Sc5InN6 (space group P2/m) by DFT-r2SCAN => directional harmonic mean hole mass ⟨1/mh*⟩⁻¹ 0.478 m_0
ordered HfS1.5Se0.5 (space group Pm) by TPSS => computed minimum direct energy gap 1.063 eV
ordered W0.25Mo0.75S2 (space group P-6m2) by rVV10 => computed band-gap energy 0.82 eV
In2GaBP3Sb (space group Amm2) by TM (remark: doubtful: the cell isn't fully relaxed) => formation energy per atom 0.00 eV atom⁻¹
AlBiO3 (space group C2/m), +2% (001) biaxial strain by DFT (LDA) => ΔE vs. the undeformed cell 4.902 meV per atom, mean biaxial stress (tension positive) 3.342 GPa
Sc2S2O6ClF (space group Pm), at the lattice parameters of Sc2Se2O6ClF by DFT-HSE06 => computed band-gap energy 5.03 eV
LiFeSeS (space group I212121) by SevenNet-l3i5 (machine-learned potential) (remark: not the ground state) => formation energy per atom -0.59 eV atom⁻¹
LaPd2Al3 (space group P6/mmm) by DFT (LDA) => V/N 17.7 A^3/atom; vs measured: volume 18.51 Å³/atom (diffraction)
MnGaAl (space group P42/mmc) by SevenNet-l3i5 (machine-learned potential) => modulus of rigidity (Hill average) 53.37 GPa, E_Hill 136.3 GPa, elastic stiffness c11 208.9 GPa, elastic stiffness c12 24.12 GPa, elastic stiffness c13 62.15 GPa, elastic stiffness c33 202.4 GPa
ordered BaSe0.25Te0.75 (space group Pmmm), at 1.5 GPa by DFT-HSE06 => computed band-gap energy 2.28 eV
Zn7S2Se2Te3 (space group R3m) by HISS+SOC => computed minimum direct energy gap 1.363 eV
Pd3PtAg4 (space group C222) by EAM (force field) => V/N 15.5 A^3/atom
FeNi2Te4 (space group C2/m), +3% (001) biaxial strain by r²SCAN+rVV10 => V/N 20.4 A^3/atom
MgGa2O3Se (space group P1) by DFT (LDA) (remark: doubtful) => directional harmonic mean hole mass ⟨1/mh*⟩⁻¹ 1.847 m_0
ordered Cs1.5Na0.5Mo0.5W0.5O4 (space group P3m1) by LC-ωPBE => computed band-gap energy 12.07 eV
V4MoAl (space group P4/mmm) by DFT-r2SCAN => V/N 13.9 A^3/atom
ordered Zn1.5Cd0.5AlPN4 (space group P1) by vdW-DF-cx (remark: doubtful: it includes the strain energy of another functional's geometry) => formation energy per atom -0.82 eV atom⁻¹
NaAlP2Se4S2 (space group P1) by PET-MAD-S 1.6+D3(BJ) (machine-learned potential) => modulus of rigidity (Hill average) 16.26 GPa, E_Hill 40.83 GPa, highest zone-center phonon frequency of the computed cell 521.6 cm⁻¹, mixing enthalpy with respect to C2 NaAlP2Se6 and C2 NaAlP2S6 5.574 meV per atom, VRH Poisson's ratio 0.255
V3SnC2 (space group P63/mmc) by DFT-r2SCAN => V/N 11.8 A^3/atom
Rb2KInI3Br (space group Pm) by DFT-r2SCAN => highest zone-center phonon frequency of the computed cell 115.9 cm⁻¹, mixing enthalpy with respect to P2/m Rb2KInBr4 and P2/m Rb2KInI4 4.185 meV per atom
WMnMoAl (space group F-43m) by DFT-HSE06 => lowest optical phonon frequency at Γ (imaginary shown as negative) 176.5 cm⁻¹
NaTaN2 (space group R-3m), at 5 GPa by DFT-r2SCAN => V/N 11.5 A^3/atom
BaSi2 (barium disilicide) (space group P6/mmm) by DFT (LDA) => V/N 23.7 A^3/atom; vs measured: volume 26.87 Å³/atom (diffraction)
Ir2Ni (space group Immm) by DFT (LDA) => V/N 12.6 A^3/atom
CaScGa (space group P63/mmc) by N12 => V/N 22.7 A^3/atom
Sr2Y (space group R-3m), on the lattice of Sr2Ca by DFT-r2SCAN => in-plane ρλ product 22.36 10⁻¹⁶ Ω m², ρ0λ along c 15.24 10⁻¹⁶ Ω m²
Cu3SbS4 (space group P-43m), +1.2% uniaxial strain along [111] by DFT-PBEsol => V/N 19.0 A^3/atom; vs measured: unstrained Cu3SbS4 (I-42m): volume 19.49 Å³/atom (diffraction)
ordered Cs0.5Li0.5AgTe (space group P-3m1) by DFT-PBEsol (remark: doubtful) => static relative permittivity 14.8
AgZnNO4 (space group I-4) by MACE-MPA-0 (machine-learned potential) => lowest optical phonon frequency at Γ (imaginary shown as negative) 64.30 cm⁻¹
La2Ni2GeP (space group P-6m2) by DFT-r2SCAN => resistivity ρ at 300 K 49.5 μΩ cm
LiScCuAl (space group F-43m), at the lattice parameters of LiScAuAl by DFT-r2SCAN (remark: without LO-TO splitting) => top zone-centre optical mode 385 cm⁻¹
ordered TiCuSiAs0.5P0.5 (space group P4mm) by DFT-HSE06 => computed band-gap energy 0.00 eV